According to GGA-PBEsol, CuAsS (P-3m1) (-2.4% biaxial strain in the (10-10) plane, other dimensions held) has a computed bandgap energy of 0.00 eV.
According to MS2, the Ca-Mg-Ag-Ga compound CaMgAgGa (F-43m) has a computed bandgap energy of 0.00 eV.
At the HSE level, CdHg2ZnS4 (cadmium mercury zinc sulfide) (Cm) (-1.5% uniaxial strain along [100], other dimensions held) shows a computed bandgap energy of 1.38 eV.
According to HSE, ZrMoW2N2 (Amm2) has a computed bandgap energy of 0.00 eV.
According to AM05, NaAgGa2O4 (sodium silver gallium oxide) (R-3m) (1 + 1 superlattice) has a computed bandgap energy of 0.36 eV.
According to CAM-B3LYP, AsSeF (P2_1/m) has a computed bandgap energy of 4.93 eV.
At the r²SCAN level, Sr4TeS3 (Pm-3m) shows a computed bandgap energy of 2.62 eV.
According to HSE12+SOC, the Nb-V compound Nb5V (Cmmm) (remark: doubtful: it relaxed to a cell whose proportions differ from the given one's by over 8%) has a computed bandgap energy of 0.00 eV.
According to HSE, Y2AgC (yttrium silver carbide) (R-3m) has a computed bandgap energy of 0.00 eV.
According to HSE, TiCu (Cmmm) has a computed bandgap energy of 0.00 eV.
At the HSE level, PbSi3Ge4 (R3m) shows a computed bandgap energy of 0.00 eV.
According to HSE, Mg4CuAg3Sb4 (magnesium copper silver antimonide) (P-43m) has a computed bandgap energy of 0.00 eV.
At the HSE level, Cs2SeI4 (I4/mmm) shows a computed bandgap energy of 2.60 eV.
At the HSE12s+SOC level, In3AlTe6 (R3) shows a computed bandgap energy of 0.00 eV.
According to HSE12s+SOC, CdMg4S2Se3 (Imm2) has a computed bandgap energy of 3.01 eV.
At the mBEEF level, SrZn4Si3 (strontium zinc silicide) (P4/mmm) (on the lattice of CaZn4Si3) shows a computed bandgap energy of 0.00 eV.
According to HSE, Cs2P2S5O (Imm2) has a computed bandgap energy of 3.74 eV.
At the PBEsol+D3(BJ) level, BaSrTeBr2 (P2/m) shows a computed bandgap energy of 2.38 eV.
As measured, unstrained HfSe3 (P21/m) has a band gap of 1.02 eV. According to HSE06+D3(BJ), HfSe3 (hafnium selenide) (P2_1/m) (-1.5% biaxial strain in the (001) plane, other dimensions held) (remark: doubtful: the result may have an error that comes from the set-up or the analysis) has a computed bandgap energy of 0.17 eV.
According to HSE, the Ta-W-Mo compound Ta4W2Mo3 (P-3m1) has a computed bandgap energy of 0.00 eV.
At the GGA-PBEsol level, GaAlN2 (P3m1) (at 3 GPa) shows a computed bandgap energy of 2.95 eV.
According to r2SCAN+rVV10, Mg3Cu2ZnO6 (magnesium copper zinc oxide) (Pm) has a computed bandgap energy of 0.00 eV.
At the r2SCAN+D3(BJ) level, AsSeCl (C2/m) (at 1 GPa) shows a computed bandgap energy of 1.11 eV.
According to HSE, Hg2SiGeTe2 (Pm) has a computed bandgap energy of 0.00 eV.